## SrPb2GeTe4 (space group P2/m)
r²SCAN+SOC results
r²SCAN bandgap including SOC: 0.19 eV

## Na8HfP4 (space group Fd-3m, no. 227)
r²SCAN+SOC results
r²SCAN bandgap including SOC: 1.90 eV

## SrPbBr4 (space group C2/m)
r²SCAN+SOC results
r²SCAN bandgap including SOC: 2.95 eV

## Ba2Mg2As3 (space group C2/m, no. 12)
r²SCAN+SOC results
r²SCAN bandgap including SOC: 0.60 eV

## PbPa2Se6 (space group P-31m)
r²SCAN+SOC results
r²SCAN bandgap including SOC: 0.68 eV

## ordered Rb0.25K0.5Li0.25Cl (space group Cmcm, no. 63)
r²SCAN+SOC results
r²SCAN bandgap including SOC: 5.67 eV

## C21H18Si (space group P-1)
r²SCAN+SOC results
r²SCAN bandgap including SOC: 4.19 eV

## Bi3O4Br (space group Pnna)
r²SCAN+SOC results
r²SCAN bandgap including SOC: 2.73 eV

## PbIn2I2Cl2 (space group C2/m, no. 12)
r²SCAN+SOC results
r²SCAN bandgap including SOC: 1.41 eV

## C18H5F5 (space group P-1, no. 2)
r²SCAN+SOC results
r²SCAN bandgap including SOC: 2.31 eV

## Li10N3Br (space group P-6m2)
r²SCAN+SOC results
r²SCAN bandgap including SOC: 1.94 eV

## Cs2Li2HfPo4 (space group C222)
r²SCAN+SOC results
r²SCAN bandgap including SOC: 1.64 eV

## Na2MgSn2S6 (space group C2/m, no. 12)
r²SCAN+SOC results
r²SCAN bandgap including SOC: 2.05 eV

## NaLi2PS4 (space group I-42m, no. 121)
r²SCAN+SOC results
r²SCAN bandgap including SOC: 2.84 eV

## C12H10Br2Te (space group I4_1, no. 80)
r²SCAN+SOC results
r²SCAN bandgap including SOC: 2.96 eV

## KNb3O8 (space group Pmmn, no. 59)
r²SCAN+SOC results
r²SCAN bandgap including SOC: 3.10 eV
measured: KNb3O8 (Cmcm): band gap 3.7 eV (powder)

## C3H10N2O5 (space group Pna21)
r²SCAN+SOC results
r²SCAN bandgap including SOC: 4.52 eV

## NaBi3O2(PO4)2 (space group P1, no. 1)
r²SCAN+SOC results
r²SCAN bandgap including SOC: 3.28 eV

## double perovskite La2MgSnO6
r²SCAN+SOC results
r²SCAN bandgap including SOC: 4.81 eV

## RbAuGeSe3 (space group C2/m, no. 12)
r²SCAN+SOC results
r²SCAN bandgap including SOC: 1.11 eV

## Sb2O5 (space group C2/c)
r²SCAN+SOC results
r²SCAN bandgap including SOC: 1.36 eV
measured: Sb2O5 (phase not stated): band gap 3.0 eV (anodic passive film on the metal)

## RbLa2Ti2NbO10 (space group P4mm)
r²SCAN+SOC results
r²SCAN bandgap including SOC: 2.31 eV

## RbNb3O8 (space group Pmmn, no. 59)
r²SCAN+SOC results
r²SCAN bandgap including SOC: 3.09 eV

## Cs8O3Br2 (space group C2/m, no. 12)
r²SCAN+SOC results
r²SCAN bandgap including SOC: 1.43 eV

## Cs2Cd3F8 (space group C2/m)
r²SCAN+SOC results
r²SCAN bandgap including SOC: 4.47 eV

## Ca5Te3O14 (space group Cmce, no. 64)
r²SCAN+SOC results
r²SCAN bandgap including SOC: 2.62 eV

## TlCaRhF6 (space group Imma)
r²SCAN+SOC results
r²SCAN bandgap including SOC: 1.65 eV

## KZn(HSO4)(SO4)·2H2O (space group P1, no. 1)
r²SCAN+SOC results
r²SCAN bandgap including SOC: 5.70 eV

## (NH4)3Al2(PO4)3 (space group C2/c)
r²SCAN+SOC results
r²SCAN bandgap including SOC: 5.65 eV

## PtS2 (space group R-3m, no. 166)
r²SCAN+SOC results
r²SCAN bandgap including SOC: 1.03 eV
measured: PtS2 (P-3m1): band gap 0.95 eV (layer-type structure)

## TlGa2PaCl8 (space group P2/m, no. 10)
r²SCAN+SOC results
r²SCAN bandgap including SOC: 1.02 eV

## Ti2Ni2InSb (space group I-42d)
r²SCAN+SOC results
r²SCAN bandgap including SOC: 0.53 eV